Formula & Symmetry & Case & Functional & Remark & Result & experiment \\
\hline
SnSi2Ge3 & P3m1 & neutral Sn vacancy (site 1 of 2), 36-atom cell, from the pure elements & SevenNet-l3i5 (machine-learned potential) & - & formation energy E_f 1.17 eV & - \\
α-NiS(10-10) & No. 194 & film thickness 11.8 Å & PET-OMat-S (machine-learned potential) & - & surface energy per unit area 0.45 J m⁻² & - \\
trigonal C2Si(11-20) & No. 156 & film thickness 8.8 Å & MACE-MPA-0 (machine-learned potential) & - & surface energy per unit area 1.18 J m⁻² & - \\
orthorhombic titanium silicide (TiSi) & No. 65 & - & DFT-LDA & doubtful: it includes the strain energy of another functional's geometry & formation enthalpy -0.60 eV per atom & TiSi (orthorhombic, Pnma): formation enthalpy -39.2 kcal/mol \\
cubic Cu(0 0 1) & No. 225 & film thickness 10.7 Å & GGA-PBEsol & - & work function φ 4.67 eV & work function 4.59 eV (fcc, single crystal, (001) face) \\
monoclinic hafnium titanium silicide (HfTiSi2) & No. 11 & (0 1 0)-oriented surface, film thickness 3.7 Å & PET-OMat-S (machine-learned potential) & - & surface energy per unit area 1.87 J m⁻² & - \\
trigonal CdPb2S2Se(10-10) & No. 164 & film thickness 7.1 Å & GGA-PBEsol & - & mean nearest-neighbor separation 2.657 Å; separation of the film's two opposite outermost atomic planes 5.638 Å; minimum atomic pair distance r_min 2.500 Å & - \\
purple plague (AuAl2) & Fm-3m & - & GGA-PBEsol & - & cell volume per atom 18.0 A^3/atom & volume 18.00 Å³/atom (diffraction) \\
hexagonal Ti-Al compound Ti3Al(0001) & No. 194 & film thickness 4.6 Å & MACE-MPA-0 (machine-learned potential) & - & surface energy per unit area 1.75 J m⁻² & - \\
epsilon-FeSi & No. 198 & - & r²SCAN & - & a-axis length 4.405 Å; density 6.524 g/cm³; mean nearest-neighbor separation 2.257 Å; minimum atomic pair distance r_min 2.257 Å & a = 4.488 Å (cubic B20 (FeSi type), powder X-ray diffraction with Rietveld refinement), density 6.16 g/cm³ (X-ray) \\
trigonal magnesium cadmium zinc oxide (MgCdZn2O4) & No. 156 & (11-20)-oriented surface, film thickness 8.2 Å & DFT-LDA & - & conduction band minimum below the vacuum level 4.79 eV & - \\
trigonal CN2Ti2Zr & No. 156 & boron on the nitrogen site (B_N) (next to 6 Ti), x_B = 12.5% & r²SCAN & - & a-axis length 3.134 Å; c-axis lattice parameter 7.627 Å; mean dopant–neighbour distance over the 6 closest atoms 2.192 Å; relative change in volume per atom 1.466 % & - \\